Simulation summary

GaAlBi2 [Pmc21] / DFT-PBEsol / average volume per atom 31.8 Å^3/atom
InGa2AlO6 [Cm], biaxially strained by +1.6% in the (001) plane / DFT-PBE / average volume per atom 12.0 Å^3/atom
SnZrTi2O8 [P-4m2] / DFT-PBEsol / average volume per atom 10.5 Å^3/atom
Cs4Au6S5 [P31m], uniaxially strained by +0.5% along [0001] / DFT-r2SCAN / average volume per atom 33.5 Å^3/atom [experiment: unstrained Cs4Au6S5 (P31m): volume = 32.04 Å³/atom (diffraction)]